Computed values

compound & symmetry & system & method & remark & result & experiment \\
\hline
FeCoNi & I4mm & biaxial ε$_{∥}$ = -1%, (100) plane & DFT (PBEsol) & - & theoretical electronic band gap 0.00 eV & - \\
Zr$_{5}$TiN$_{6}$ & C2/m & +3% uniaxial strain parallel to [001] & DFT (PBEsol) & - & a-axis length 9.987 Å; b 4.498 Å; length of lattice vector c 6.564 Å; mass per unit volume 7.010 g/cc; average nearest-neighbour interatomic distance 2.239 Å; d$_{min}$(N–first shell) 2.227 Å & - \\
HfTiSe$_{4}$ & P2$_{1}$/m & - & HSEsol & doubtful: the step to a band edge, which was taken from another method's bands, may not hold here & theoretical electronic band gap 0.80 eV & - \\
PtCo$_{3}$SnS$_{2}$ & R$\bar{3}$m & -1.6% uniaxial strain parallel to [0001] & DFT (PBEsol) & - & magnetic moment 0.38 μB per atom & - \\
CoNi$_{3}$Si$_{8}$ & C2/m & biaxial ε$_{∥}$ = +0.75%, (010) plane & DFT (PBE) & - & a-axis length 12.78 Å; b 3.811 Å; length of lattice vector c 6.658 Å; mass per unit volume 4.784 g/cc; average nearest-neighbour interatomic distance 2.332 Å; d$_{min}$(Si–first shell) 2.324 Å & - \\
Bi$_{3}$Sb & Cm & - & PET-OMat-S (machine-learned potential) & - & enthalpy of formation 0.00 eV/atom & - \\
BaCo$_{2}$SbAsO$_{8}$ & R3 & - & MACE-MPA-0 (machine-learned potential) & - & arithmetic mean of the Voigt and Reuss shear moduli 27.34 GPa; Hill Young's modulus E$_{H}$ 70.59 GPa; elastic stiffness c11 128.6 GPa; elastic stiffness c12 62.13 GPa; elastic stiffness c13 32.82 GPa; elastic stiffness c33 55.44 GPa & - \\
strontium aluminum niobate (Sr$_{2}$AlNbO$_{6}$) & P4/mmm & ε = +1.5% along [100], all other strain components zero & rev-vdW-DF2 & - & theoretical minimum direct band gap 1.085 eV & - \\
CuAu-ordered GaAlN$_{2}$ & - & -3% uniaxial strain parallel to [001] & GW (G₀W₀@PBE) & - & theoretical electronic band gap 4.41 eV & - \\
BaHgPbSe$_{3}$ & P$\bar{6}$ & P = 2 GPa & DFT (PBE) & - & mass per unit volume 6.778 g/cc; average nearest-neighbour interatomic distance 2.914 Å; d$_{min}$(Se–first shell) 2.835 Å; maximum first-shell bond length around selenium 2.835 Å; volume change -24.97 % & - \\
ScTiN$_{2}$ & P4/mmm & P = 10 GPa & DFT-LDA & - & average volume per atom 9.5 Å3/atom & - \\
NbZrGeO$_{6}$ & P3m1 & - & DFT (PBE) & - & average volume per atom 11.2 Å3/atom & - \\
SrMgOS & R3m & at 8 GPa & PET-MAD-S 1.6 (machine-learned potential) & - & average volume per atom 16.2 Å3/atom & - \\
L10 AuCu & P4/mmm & - & r2SCAN meta-GGA & - & theoretical electronic band gap 0.00 eV & - \\
Ti$_{2}$VTa$_{2}$C$_{5}$ & R$\bar{3}$m & - & DFT (PBE) & - & a-axis length 3.091 Å; length of lattice vector c 37.66 Å; mass per unit volume 9.088 g/cc; average nearest-neighbour interatomic distance 2.174 Å; d$_{min}$(C–first shell) 2.131 Å; maximum first-shell bond length around carbon 2.217 Å & - \\
Cd$_{7}$ZnSe$_{8}$ & P3m1 & - & GLLB-SC & - & theoretical minimum direct band gap 1.506 eV & - \\
Sn$_{2}$Si$_{4}$C$_{5}$Ge & Pm & - & vdW-DF-cx & doubtful: it includes the strain energy of another functional's geometry & enthalpy of formation 0.24 eV/atom & - \\
Mn$_{2}$PCl & P3m1 & ferromagnetic configuration & DFT-LDA & - & magnetic moment 1.46 μB per atom & - \\
copper(I) tetrachloroaluminate (CuAlCl$_{4}$) & P2/m & +1.2% uniaxial strain parallel to [100] & PBE+D4 & - & strain-induced change in total energy 0.210 meV/atom; uniaxial stress σ (positive in tension) 0.282 GPa & - \\
InSe & - & sheet, +0.8% uniaxial strain in its plane, at right angles to a shortest lattice vector & DFT (PBEsol) & - & theoretical minimum direct band gap 1.695 eV & - \\
TiWO$_{5}$ & Pmn2$_{1}$ & - & PET-OMat-S (machine-learned potential) & without LO-TO splitting & highest-frequency Γ mode without LO–TO splitting 944 cm^-1 & - \\
MoSiC2 & P-4m2 & - & SCAN & - & density of states at the Fermi level 0.674 states/eV per atom; avg. Fermi velocity v$_{F}$ 4.002 10⁵ m/s & - \\
Ti$_{2}$MoNi & P4/mmm & - & EAM (force field) & - & elastic stiffness c44 87.53 GPa; polycrystalline Poisson's ratio ν (Hill average) 0.312; longitudinal sound speed in the polycrystalline material 5.720 km s⁻¹; transverse elastic wave velocity in the polycrystal 2.990 km s⁻¹; Debye temperature from elastic constants 399.4 K & - \\
Sc$_{2}$InAl$_{3}$Mg$_{3}$O$_{12}$ & Cm & biaxial ε$_{∥}$ = +0.5%, (001) plane & r2SCAN meta-GGA & - & strain-induced change in total energy 0.440 meV/atom; average in-plane stress (tensile positive) 1.524 GPa & - \\
wurtzite cadmium sulphide & P6$_{3}$mc & biaxial ε$_{∥}$ = -2.4%, (0001) plane & DFT (PBE) & - & strain-induced change in total energy 9.421 meV/atom; average in-plane stress (tensile positive) -2.249 GPa & - \\
Co$_{2}$PtAl & Pmmm & - & PET-OMat-S (machine-learned potential) & - & bulk modulus B 173 GPa & - \\
ilmenite lithium niobate & - & biaxial ε$_{∥}$ = -1.2%, (10$\bar{1}$0) plane & DFT (PBEsol) & - & strain-induced change in total energy 1.884 meV/atom; average in-plane stress (tensile positive) -1.923 GPa & - \\
rock-salt YSb & Fm-3m & - & DFT (PBEsol) & without LO-TO splitting & highest-frequency Γ mode without LO–TO splitting 170 cm^-1 & - \\
MgZn$_{3}$Se$_{2}$Te$_{2}$ & P3m1 & - & DFT (PBEsol) & - & harmonic average of the effective mass of holes over crystal directions 0.302 m_e & - \\
Y$_{2}$Mn$_{2}$O$_{7}$ & Fd$\bar{3}$m & biaxial ε$_{∥}$ = +0.75%, (001) plane & SevenNet-l3i5 (machine-learned potential) & - & average volume per atom 11.7 Å3/atom & unstrained Y2Mn2O7 (Fd-3m): volume = 11.06 Å³/atom (298 K, diffraction) \\
MnNi & Amm2 & - & DFT (PBEsol) & - & max. atomic spin moment m$_{s}$ 1.938 Bohr magnetons & - \\
Pb$_{2}$SSe & R$\bar{3}$m & - & DFT (PBE) & - & enthalpy of formation -0.56 eV/atom & - \\